Calculated properties

compound; symmetry; system; functional; remark; conduction-band effective mass [m_0]; observed
LiIn5S4Se4; P-42m; -; r2SCAN meta-GGA; -; 0.19; -
CsNaBr2; P4/nmm; -1.5% biaxial strain in the (001) plane; optB88-vdW; -; 0.35; -
Al3In2As2Sb3; Cm; -; r2SCAN meta-GGA; -; 0.08; -
C5H4O3; P2_1/c; -; r2SCAN+D4; doubtful; 3.09; -
SSeSnZn; P3m1; +3% biaxial strain in the (0001) plane, other dimensions held; HSE06 hybrid DFT; -; 0.17; -
C26H26S2; P-1; at 2 GPa; mTASK; doubtful; 3.28; -
CdSr4O5; C2/m; -; DFT (PBEsol); -; 0.36; -
Sr2BiTaO6; Fm-3m; -; SCAN; -; 0.59; -
alpha-SnSe; Pnma; +1.2% shear strain between [100] and [010]; GAM; -; 0.20; -
CaMoO5Sr; P1; -; DFT (PBEsol); -; 3.89; -
Ba4BiITe2; I4/mmm; -; DFT-LDA; doubtful: the gap is so narrow that the bands may be inverted; 0.27; -
BiLa2O4Te2Y; Amm2; -; r2SCAN meta-GGA; doubtful: the result may have an error that comes from the set-up or the analysis; 1.20; -
As7B6Sc; R3; -; DFT (PBEsol); -; 0.73; -
α-O; C2/m; at 1.5 GPa; rVV10; -; 1.92; -
wurtzite ZnS; P63mc; +3% biaxial strain in the (11-20) plane; DFT (PBEsol); -; 0.16; unstrained ZnS (P63mc): electron mass = 0.28 m_e (experimental value quoted from Madelung's 1992 compilation)
tungsten disulfide (WS2); P-6m2; +1.5% biaxial strain in the (0001) plane, other dimensions held; r2SCAN+D3(BJ); -; 0.42; -